tetragonal CdLiPSe4 [I-4, tetragonal], Pb(Li), sublattice concentration 1/5
functional: DFT-LDA
calculated max. energy gap near EF: 1.258 eV
calculated highest occupied to lowest unoccupied eigenvalue gap: 0.000 eV

triclinic Cu2In2S5Zn [P1, triclinic]
functional: HSE
calculated max. energy gap near EF: 1.191 eV
calculated highest occupied to lowest unoccupied eigenvalue gap: 1.191 eV

orthorhombic As5B2Ga3 [Imm2, orthorhombic], V(Ga)⁰ (site 1 of 2), simulation box of 70 atoms
functional: HSE
calculated max. energy gap near EF: 0.711 eV
calculated highest occupied to lowest unoccupied eigenvalue gap: 0.000 eV

MgZnS2 [P-4m2]
functional: r2SCANh
calculated max. energy gap near EF: 3.875 eV
calculated highest occupied to lowest unoccupied eigenvalue gap: 3.875 eV

pyrite-type tin dioxide, Ge(Sn), sublattice concentration 1/16
functional: DFT-LDA
calculated max. energy gap near EF: 0.723 eV
calculated highest occupied to lowest unoccupied eigenvalue gap: 0.723 eV
experiment: undoped SnO2 (P42/mnm): band gap = 3.47 eV (298 K)

MnGa2S2Se2 [P1], neutral Se-on-S antisite (site 1 of 2), 35-atom cell
functional: HISS
calculated max. energy gap near EF: 3.237 eV
calculated highest occupied to lowest unoccupied eigenvalue gap: 3.237 eV
total magnetization of the cell: 25 μ_B
maximum local spin moment: 4.535 μ_B

monoclinic O8P2RuSr [C2/m, monoclinic], N(O) (site 1 of 3), doped with 3.12% nitrogen
functional: HSE
calculated max. energy gap near EF: 2.024 eV
calculated highest occupied to lowest unoccupied eigenvalue gap: 2.024 eV
total magnetization of the cell: 7 μ_B
maximum local spin moment: 1.294 μ_B

triclinic H2Na2Ni3O10P2 [P-1, triclinic], S(O) (site 3 of 4), sublattice concentration 1/20
functional: HSE
calculated max. energy gap near EF: 4.240 eV
calculated highest occupied to lowest unoccupied eigenvalue gap: 4.240 eV
total magnetization of the cell: 12 μ_B
maximum local spin moment: 1.748 μ_B

triclinic HfSSe3Sn [P1, triclinic], Bi(Se) (site 2 of 3), sublattice concentration 1/18
functional: r2SCAN+D3(BJ)
calculated max. energy gap near EF: 0.437 eV
calculated highest occupied to lowest unoccupied eigenvalue gap: 0.000 eV

Ba2CdTe3 [Pnma], neutral Cd vacancy, 48-atom cell
functional: DSH
calculated max. energy gap near EF: 1.281 eV
total magnetization of the cell: 2 μ_B
maximum local spin moment: 0.521 μ_B

trigonal Cd3S4Se4Zn5 [P3m1, trigonal], Zn(i)⁰, simulation box of 48 atoms
functional: PBEsol0
remark: doubtful
calculated max. energy gap near EF: 1.422 eV

orthorhombic H4Li3Rh [Cmcm, orthorhombic], V(H)⁰ (site 2 of 2), simulation box of 48 atoms
functional: HSE
calculated max. energy gap near EF: 0.915 eV
calculated highest occupied to lowest unoccupied eigenvalue gap: 0.915 eV
total magnetization of the cell: 1 μ_B

Cs3CdCl5 [I4/mcm], In substituting for Cd, 1 in 4
functional: HSE
calculated max. energy gap near EF: 2.491 eV
calculated highest occupied to lowest unoccupied eigenvalue gap: 1.193 eV
total magnetization of the cell: 1 μ_B
maximum local spin moment: 0.310 μ_B

tetragonal SrGa2O4 (strontium gallate) [I-42d, tetragonal]
functional: HSE
calculated max. energy gap near EF: 4.625 eV
calculated highest occupied to lowest unoccupied eigenvalue gap: 4.625 eV
experiment: SrGa2O4 (phase not stated): optical gap = 4.7 eV (optical absorption)

monoclinic Cu2Ga2S3Te [C2, monoclinic], Zn(Ga), sublattice concentration 1/8
functional: HSE
calculated max. energy gap near EF: 1.733 eV
calculated highest occupied to lowest unoccupied eigenvalue gap: 0.000 eV

double perovskite strontium aluminum tantalate [Fm-3m, cubic]
functional: evGW@r2SCAN
calculated max. energy gap near EF: 6.094 eV
calculated highest occupied to lowest unoccupied eigenvalue gap: 6.094 eV

GaS [R-3m]
functional: SCAN
calculated max. energy gap near EF: 1.964 eV
calculated highest occupied to lowest unoccupied eigenvalue gap: 1.964 eV
experiment: GaS (3-layer polytype, R-3m): band gap = 2.55 eV (film, room-temperature photoluminescence)

monoclinic K2PbTe4Zr [P2/m, monoclinic]
functional: HSE
calculated max. energy gap near EF: 0.770 eV
calculated highest occupied to lowest unoccupied eigenvalue gap: 0.770 eV

orthorhombic AsIn6P2Sb3 [Pmm2, orthorhombic], Cd(In) (site 6 of 6), sublattice concentration 1/12
functional: HSE
calculated max. energy gap near EF: 0.202 eV
calculated highest occupied to lowest unoccupied eigenvalue gap: 0.000 eV

orthorhombic InS (indium monosulfide) [Pnnm, orthorhombic]
functional: DD-RSH-CAM
calculated max. energy gap near EF: 2.679 eV
calculated highest occupied to lowest unoccupied eigenvalue gap: 2.679 eV
experiment: band gap = 2.07 eV (orthorhombic, 4.2 K)

rhombohedral CdS3Se3Zn5 [R3, rhombohedral], V(S)⁰ (site 1 of 3), simulation box of 24 atoms
functional: SG4
calculated max. energy gap near EF: 1.439 eV
calculated highest occupied to lowest unoccupied eigenvalue gap: 1.439 eV

zinc-blende GaAs [F-43m], Br substituting for As, 1 in 27
functional: HSE
calculated max. energy gap near EF: 1.097 eV
experiment: undoped GaAs (cubic, F-43m): band gap = 1.4 eV (298 K)

triclinic Cd5Se3Te4Zn2 [P1, triclinic]
functional: HISS
calculated max. energy gap near EF: 1.816 eV
calculated highest occupied to lowest unoccupied eigenvalue gap: 1.816 eV

spinel cadmium indate [Fd-3m, cubic]
functional: DD-r2SCANH
calculated max. energy gap near EF: 3.398 eV
calculated highest occupied to lowest unoccupied eigenvalue gap: 3.398 eV